Calculated properties

We ran GGA-PBEsol on NbScBa2O6 in P4/mmm and found that its lattice parameter a is 4.092 Å, its lattice parameter c is 8.251 Å, its ρ_calc is 6.112 g/cm³ and its ⟨dNN⟩ is 2.162 Å.

We ran GGA-PBE on TaMnP2 in P-3m1 (with the lattice vectors of MnVP2) and found that its average DOS within approximately ±0.2 eV of the Fermi level is 0.511 states/eV per atom, its mean Fermi velocity ⟨vF⟩ is 3.528 10⁵ m/s, its spin polarization near EF is -3.57 % and its max. atomic spin moment ms is 1.617 μ_B.

We ran GGA-PBE on ZnSnSe2 in R-3m and found that its min. optical phonon freq. at Γ (imag. as negative) is -108.8 cm-1.

When MoWO6 in Amm2 (+0.8% biaxial strain in the (001) plane) is calculated with r²SCAN (remark: doubtful), the orientationally averaged effective hole mass (harmonic average) is 1.620 m₀.

We ran PBE+D3(BJ) on SnSSe in R3m and found that its average DOS within approximately ±0.2 eV of the Fermi level is 0.255 states/eV per atom and its mean Fermi velocity ⟨vF⟩ is 4.342 10⁵ m/s.

When SnO in Pmn21 (under uniaxial strain of -0.5% in the [001] direction) is calculated with PBEsol+D3(BJ) (remark: doubtful: it relaxed to a cell whose proportions differ from the given one's by over 8%), the volume per atom is 16.3 Å³ per atom. In experiments on unstrained SnO (P4/nmm), the volume is 18.13 Å³/atom (296 K, diffraction).

We ran HSE on a sheet of WMoSe4 (+1.2% uniaxial strain in its plane, at right angles to a shortest lattice vector) and found that its calculated minimum direct energy gap is 2.042 eV.

We ran rVV10 on CuGeO2 in P4/nmm and found that its volume per atom is 13.9 Å³ per atom.

We ran GGA-PBE on CoTiSi in P-62m ((0001) biaxial strain, ε∥ = +1%, ε⊥ = 0) and found that its average DOS within approximately ±0.2 eV of the Fermi level is 0.800 states/eV per atom, its E_strain is 3.433 meV atom⁻¹ and its average in-plane normal stress (+ tensile, − compressive) is 3.973 GPa.

We ran GGA-PBE on ScAgSe2 in I41/amd and found that its lattice parameter a is 5.482 Å, its lattice parameter c is 12.09 Å, its ρ_calc is 5.684 g/cm³, its ⟨dNN⟩ is 2.717 Å, its shortest bond length from Sc to its first coordination sphere is 2.702 Å and its longest center-to-vertex distance in the Sc coordination polyhedron is 2.759 Å. In experiments on ScAgSe2 (orthorhombic, AgErSe2 type, P212121), the density is 5.33 g/cm³ (X-ray density).

We ran SevenNet-0+D3(BJ) (machine-learned potential) on rhombohedral Sb2Se3 in R-3m and found that its volume per atom is 26.3 Å³ per atom. Measurements on Sb2Se3 (Pnma) find a volume of 26.92 Å³/atom (diffraction).

When CeTe in Fm-3m is calculated with r²SCAN, the net spin moment is 0.55 μB per atom.

When Ti2PtNiSi4 in Pm is calculated with SCAN (remark: doubtful: it includes the strain energy of another functional's geometry), the formation enthalpy is -0.57 eV atom⁻¹.

When Zr3Ge3N8 in R3 is calculated with PET-OMat-S (machine-learned potential), the volume per atom is 13.3 Å³ per atom.

When AgSbV2O6 in R3 is calculated with CHGNet 0.3.0 (machine-learned potential), the volume per atom is 13.4 Å³ per atom.

When CrAuSr2O4 in P4/mmm is calculated with GGA-PBE (remark: not the ground state), the max. atomic spin moment ms is 3.028 μ_B.

When TaAlPb2O6 in P4/mmm is calculated with r2SCAN+rVV10, the orientationally averaged effective hole mass (harmonic average) is 0.506 m₀.

We ran GGA-PBEsol on AlInPAs in R3m (biaxially strained by -0.5% in the (0001) plane) (remark: without LO-TO splitting) and found that its ω_max(Γ) is 383 cm-1.

When NiMo5 in Cmmm (at 7.5 GPa) is calculated with GGA-PBEsol, the volume per atom is 14.2 Å³ per atom.

When rock-salt YSb in Fm-3m is calculated with SevenNet-l3i5 (machine-learned potential), the volume per atom is 30.0 Å³ per atom. Measurements on YSb (Fm-3m) find a volume of 29.28 Å³/atom (diffraction).

When 1T-TiSe2 (at 2 GPa) is calculated with PBE+D3(BJ), the relative volume change is -3.957 %.

We ran PET-OMAD-S (machine-learned potential) on Cu4SbAs in P4mm and found that its Hill shear modulus is 30.80 GPa, its Hill Young's modulus EH is 84.39 GPa, its elastic stiffness constant C11 is 151.0 GPa, its elastic stiffness constant C12 is 72.68 GPa, its elastic stiffness constant C13 is 87.87 GPa and its elastic stiffness constant C33 is 185.0 GPa.

We ran r2SCANh on HfSiO4 in Cmmm and found that its calculated minimum direct energy gap is 3.301 eV.

We ran GGA-PBEsol on SnSi5C6 in P3m1 and found that its min. optical phonon freq. at Γ (imag. as negative) is 89.91 cm-1 and its ε∞ (isotropic average) is 7.624.